1. HfSnS<sub>2</sub>Se<sub>2</sub> (P-3m1, trigonal), Bi at the Sn position, 1 in 4: r²SCAN50 (remark: doubtful: the moment doesn't fit the electron count, so bands are partly filled on this k-mesh) theoretical largest gap near E<sub>F</sub> 0.608 eV, theoretical highest occupied to lowest unoccupied eigenvalue gap 0.000 eV, total spin magnetic moment of the cell 0.500 μB, maximum site-projected spin moment 0.090 μB
2. Rb<sub>2</sub>KTlI<sub>4</sub> (P2/m, monoclinic): r²SCAN+D3(BJ) theoretical largest gap near E<sub>F</sub> 3.912 eV, theoretical highest occupied to lowest unoccupied eigenvalue gap 3.912 eV
3. LaOH (R-3m, rhombohedral), neutral La vacancy defect, 24-atom cell: MVS theoretical largest gap near E<sub>F</sub> 1.094 eV, theoretical highest occupied to lowest unoccupied eigenvalue gap 0.000 eV
4. Ta<sub>2</sub>O<sub>5</sub> (Pmmn, orthorhombic), Al at the Ta position, 12.5% Al: DFT (PBEsol) (remark: doubtful: the moment doesn't fit the electron count, so bands are partly filled on this k-mesh) theoretical largest gap near E<sub>F</sub> 1.865 eV, theoretical highest occupied to lowest unoccupied eigenvalue gap 0.000 eV; vs lab value: undoped Ta2O5 (phase not stated): band gap 4.2 eV (300 K)
5. ordered Sc<sub>0.625</sub>Al<sub>0.375</sub>N (P2/m, monoclinic): revTPSS theoretical largest gap near E<sub>F</sub> 0.375 eV, theoretical highest occupied to lowest unoccupied eigenvalue gap 0.375 eV
6. AgAlO2 (Pna21), Ga substituting for Al, 1 in 8: r2SCAN meta-GGA theoretical largest gap near E<sub>F</sub> 1.203 eV, theoretical highest occupied to lowest unoccupied eigenvalue gap 1.203 eV; vs lab value: AgAlO2 (Pna21): optical gap 2.8 eV (give or take 0.1, at an unstated temperature, by diffuse reflectance, on a powder)
7. InGa<sub>7</sub>P<sub>2</sub>As<sub>6</sub> (Cmm2, orthorhombic), neutral Ga self-interstitial, 32-atom cell: r2SCAN meta-GGA theoretical largest gap near E<sub>F</sub> 0.426 eV, theoretical highest occupied to lowest unoccupied eigenvalue gap 0.000 eV
8. δ-SrSiO<sub>3</sub>, Y at the Sr position (site 3 of 3), 1 in 6: DD-r²SCANH theoretical largest gap near E<sub>F</sub> 5.492 eV, theoretical highest occupied to lowest unoccupied eigenvalue gap 1.998 eV, total spin magnetic moment of the cell 1 μB, maximum site-projected spin moment 0.337 μB
9. Y<sub>3</sub>ScO<sub>6</sub> (Cmc2<sub>1</sub>, orthorhombic), neutral Y on the Sc site, 40-atom cell: B1WC theoretical largest gap near E<sub>F</sub> 5.279 eV, theoretical highest occupied to lowest unoccupied eigenvalue gap 5.279 eV
10. BaTiP2S8 (P-3), neutral P vacancy, 36-atom cell: DFT (PBEsol) (remark: doubtful: the moment doesn't fit the electron count, so bands are partly filled on this k-mesh) theoretical largest gap near E<sub>F</sub> 0.580 eV, theoretical highest occupied to lowest unoccupied eigenvalue gap 0.000 eV
11. CuBS2 (I-42d), Re substituting for Cu, 10% Re: sX-LDA theoretical largest gap near E<sub>F</sub> 1.136 eV, theoretical highest occupied to lowest unoccupied eigenvalue gap 1.136 eV, total spin magnetic moment of the cell 2 μB; vs lab value: undoped CuBS2 (I-42d): band gap 3.61 eV (powder, UV-Vis diffuse reflectance)
12. Rb<sub>2</sub>PdHg<sub>2</sub>Cl<sub>8</sub> (C2/m, monoclinic), F at the Cl position (1-fold site), 1 in 16: DFT (PBEsol) theoretical largest gap near E<sub>F</sub> 1.827 eV, theoretical highest occupied to lowest unoccupied eigenvalue gap 1.827 eV
13. In3Ga4PAs6 (Cm): TASK theoretical largest gap near E<sub>F</sub> 1.084 eV, theoretical highest occupied to lowest unoccupied eigenvalue gap 1.084 eV
14. RbKAuP (Ama2), Si substituting for P, 1 in 8: r2SCAN meta-GGA theoretical largest gap near E<sub>F</sub> 0.502 eV, theoretical highest occupied to lowest unoccupied eigenvalue gap 0.502 eV
15. Ga3AlSb4 (C2221), Pb substituting for Al, 1 in 4: HSE06 hybrid DFT theoretical largest gap near E<sub>F</sub> 0.426 eV, theoretical highest occupied to lowest unoccupied eigenvalue gap 0.000 eV
16. InAl<sub>3</sub>P<sub>2</sub>As<sub>2</sub> (Amm2, orthorhombic): DFT (PBEsol) theoretical largest gap near E<sub>F</sub> 0.880 eV, theoretical highest occupied to lowest unoccupied eigenvalue gap 0.880 eV
17. ZnN6 (C2): r2SCAN meta-GGA theoretical largest gap near E<sub>F</sub> 3.970 eV, theoretical highest occupied to lowest unoccupied eigenvalue gap 3.970 eV
18. MgCdZn4O6 (Pm), neutral O vacancy (site 5 of 6), 24-atom cell: HSE06 hybrid DFT theoretical largest gap near E<sub>F</sub> 1.940 eV, theoretical highest occupied to lowest unoccupied eigenvalue gap 1.940 eV
19. GeSi<sub>5</sub> (Cc, monoclinic): mBJ theoretical largest gap near E<sub>F</sub> 1.226 eV, theoretical highest occupied to lowest unoccupied eigenvalue gap 1.226 eV
20. CsRbTeF<sub>6</sub> (P3, trigonal): r2SCAN meta-GGA theoretical largest gap near E<sub>F</sub> 5.259 eV, theoretical highest occupied to lowest unoccupied eigenvalue gap 5.259 eV
21. ordered Sc<sub>0.5</sub>Ga<sub>0.5</sub>N (C2/m, monoclinic), neutral N vacancy defect (next to 2 Ga and 4 Sc), 32-atom cell: r2SCAN meta-GGA theoretical largest gap near E<sub>F</sub> 0.812 eV, theoretical highest occupied to lowest unoccupied eigenvalue gap 0.000 eV
22. LaYO<sub>3</sub> (P-6m2, hexagonal), neutral O vacancy defect, 30-atom cell: HSE06 hybrid DFT (remark: doubtful: the moment doesn't fit the electron count, so bands are partly filled on this k-mesh) theoretical largest gap near E<sub>F</sub> 2.357 eV, theoretical highest occupied to lowest unoccupied eigenvalue gap 0.000 eV, total spin magnetic moment of the cell 1 μB, maximum site-projected spin moment 0.033 μB
23. KNbO3 (Amm2), S substituting for O (5-fold site), 4.17% S: LC-ωPBE (remark: doubtful: the cells may differ in a second way, such as a distortion that only some of them made, so their differences needn't come from the stated change) theoretical largest gap near E<sub>F</sub> 8.424 eV, theoretical highest occupied to lowest unoccupied eigenvalue gap 8.424 eV
24. CuGa<sub>3</sub>P<sub>2</sub>Se<sub>2</sub> (P-4m2, tetragonal): HSE06 hybrid DFT theoretical largest gap near E<sub>F</sub> 1.661 eV, theoretical highest occupied to lowest unoccupied eigenvalue gap 1.661 eV
25. LiGaI4 (I-4): DSH theoretical largest gap near E<sub>F</sub> 5.256 eV, theoretical highest occupied to lowest unoccupied eigenvalue gap 5.256 eV
26. paratellurite (TeO<sub>2</sub>), Y at the Te position, 1 in 8: HSE06 hybrid DFT theoretical largest gap near E<sub>F</sub> 3.899 eV, theoretical highest occupied to lowest unoccupied eigenvalue gap 0.000 eV; vs lab value: undoped TeO2 (α, P41212): optical gap 3.75 eV
27. Ta<sub>4</sub>Co<sub>5</sub>Sb<sub>5</sub> (I-4, tetragonal): r²SCAN+rVV10 theoretical largest gap near E<sub>F</sub> 1.236 eV, theoretical highest occupied to lowest unoccupied eigenvalue gap 1.236 eV
28. double perovskite MgLa<sub>2</sub>GeO<sub>6</sub>, Fe at the Mg position, 1 in 4: mBEEF (remark: doubtful) theoretical largest gap near E<sub>F</sub> 1.536 eV
29. SnPt<sub>2</sub>S<sub>2</sub>Se<sub>4</sub> (C2/m, monoclinic), N at the Se position (next to 3 Pt), 1 in 12: HSE06 hybrid DFT theoretical largest gap near E<sub>F</sub> 0.775 eV, theoretical highest occupied to lowest unoccupied eigenvalue gap 0.000 eV
30. GaAlSe<sub>3</sub>, Sn at the Ga position in a sheet, 1 in 6: HSE06 hybrid DFT theoretical largest gap near E<sub>F</sub> 1.327 eV, theoretical highest occupied to lowest unoccupied eigenvalue gap 0.907 eV, total spin magnetic moment of the cell 1 μB, maximum site-projected spin moment 0.192 μB
31. In<sub>3</sub>GaAs<sub>3</sub>Sb (Amm2, orthorhombic): TPSSh theoretical largest gap near E<sub>F</sub> 0.227 eV, theoretical highest occupied to lowest unoccupied eigenvalue gap 0.227 eV
32. Li<sub>4</sub>Sr<sub>3</sub>Si<sub>2</sub>N<sub>6</sub> (C2/m, monoclinic), neutral Si vacancy defect, 45-atom cell: HSE06 hybrid DFT theoretical largest gap near E<sub>F</sub> 0.914 eV, theoretical highest occupied to lowest unoccupied eigenvalue gap 0.000 eV, total spin magnetic moment of the cell 4 μB, maximum site-projected spin moment 0.741 μB